Q: What does PBE+rVV10L give for Ni$_4$SiGe$_3$ (Cm)?
A: The computed energy gap is 0.0 eV.

Task: estimate the r2SCAN result for a free-standing 2D crystal of ScSbSeTe$_2$ (remark: doubtful).
Answer: ionization energy 4.3 eV

Q: What does PBE0@PBE give for WSnO$_5$ (Pmn2$_1$)?
A: The computed E$_g$ (direct) is 3.663 eV.

Task: estimate the optB88-vdW result for V$_4$CN$_3$ (P3m1) (pressure: 4.5 GPa).
Answer: average volume per atom 11 Å³ per atom

Task: estimate the PBE+D3(BJ) result for 2H-tungsten(IV) selenide (under uniaxial strain of -1.2% in the [0001] direction).
Answer: average volume per atom 20 Å³ per atom
Experiment gives unstrained WSe2 (P63/mmc) a volume of 20.26 Å³/atom (diffraction).

Task: estimate the PBE result for NiFe$_3$P$_4$ (Pm).
Answer: E$_f$ -0.6 eV/atom

Task: estimate the r2SCAN result for B$_6$N$_5$P (P$\bar{6}$m2) (pressure: 4 GPa) (remark: doubtful: the gap is so narrow that the bands may be crossed or inverted).
Answer: computed energy gap 0.0 eV

Q: What does LDA give for hieratite (potassium silicofluoride) (under uniaxial strain of -1.5% in the [111] direction)?
A: The average volume per atom is 13 Å³ per atom.
As measured, unstrained K2SiF6 (Fm-3m) has a volume of 14.99 Å³/atom (diffraction).

Q: What does PBEsol give for Ga$_2$Nb (P6/mmm)?
A: The average volume per atom is 16 Å³ per atom.

Task: estimate the MACE-MPA-0 (machine-learned potential) result for TiZr$_2$HfSi$_4$ (Pmm2) (pressure: 9 GPa).
Answer: average volume per atom 16 Å³ per atom

Q: What does PBE give for Sn$_3$Au (Fm$\bar{3}$m)?
A: The DOS near E$_F$ (about ±0.2 eV) is 0.474 states/eV per atom.

Q: What does PBEsol+SOC give for Zn$_2$CdCaO$_4$ (Amm2) (ε$_{biax}$ = +1.5% in the (010) plane)?
A: The harmonic mean of the directional hole effective masses is 0.572 m_0.

Q: What does PET-OMat-S (machine-learned potential) give for In$_8$CuAu (C222) (ε$_{biax}$ = -1.5% in the (001) plane)?
A: The average volume per atom is 25 Å³ per atom.

Q: What does r2SCAN give for Ti4VCrC4 (C2/m) (-1.2% biaxial strain in the (001) plane)?
A: The computed energy gap is 0.0 eV.

Task: estimate the r2SCAN result for tin(IV) oxide (P4$_2$/nmc) (remark: doubtful: the cell is unstable against strain in DFT).
Answer: C$_{11}$ 286.2 GPa, C$_{12}$ 271.1 GPa, C$_{13}$ 71.73 GPa, C$_{33}$ 199.1 GPa and C$_{44}$ -27.98 GPa

Task: estimate the LAK result for full-Heusler AlFeCo$_2$.
Answer: mean Fermi velocity ⟨v$_F$⟩ 5.808 10⁵ m/s and maximum atom-resolved spin moment 2.948 Bohr magnetons
When CoFe0.5Al0.5 (Pm-3m) is measured, the ordered moment is 2.68 μB (film, 10 nm, for Fe, 300 K, XMCD sum rules).

Task: estimate the PBEsol result for Zn$_2$SSe (I2$_1$2$_1$2$_1$).
Answer: relative energy taking the P$\bar{4}$m2 atomic ordering with 33% unlike-species pairs as zero -1.470 meV/atom

Q: What does PBEsol give for Nb$_2$Ta$_3$Hf$_2$C$_7$ (I4mm) (ε$_{biax}$ = +1% in the (001) plane)?
A: The average volume per atom is 11 Å³ per atom.

Task: estimate the LDA result for magnesium monosulfide (P6$_3$mc).
Answer: average volume per atom 22 Å³ per atom
When MgS (Fm-3m) is measured, the volume is 17.61 Å³/atom (diffraction).

Q: What does PBEsol give for T2-V$_5$B$_2$Si (ε$_{biax}$ = +1% in the (001) plane)?
A: The average volume per atom is 11 Å³ per atom.
Measurements on unstrained V5B2Si (I4/mcm) find a volume of 11.38 Å³/atom (diffraction).

Task: estimate the PBE result for SnPbSTe (R3m) (ε$_{biax}$ = -1.2% in the (0001) plane).
Answer: average volume per atom 30 Å³ per atom

Q: What does PBE give for VNiAs$_2$ (Pmn2$_1$) (under uniaxial strain of +0.8% in the [100] direction)?
A: The DOS near E$_F$ (about ±0.2 eV) is 0.504 states/eV per atom, the spin polarization ratio near the Fermi energy is -51.63 % and the maximum atom-resolved spin moment is 1.018 Bohr magnetons.

Q: What does PBE give for β-nickel monoaluminide?
A: The ρ is 5.882 g/cm^3, the nearest-neighbor distance averaged over all atoms is 2.504 angstrom, the length of lattice vector a is 2.892 angstrom and the mean bond length between the Al site and its 8 nearest neighbours is 2.504 angstrom.
When it is measured, the density is 5.98 g/cm³ (B2) and a = 2.88 Å (B2, kappa-iii precipitate in cast nickel-aluminium bronze).

Q: What does PBEsol give for Zn$_2$Th (P6/mmm) (shear strain of +3.6% between the [1$\bar{1}$00] and [11$\bar{2}$0] directions) (remark: without LO-TO splitting)?
A: The highest Γ-point phonon frequency is 206 cm-1.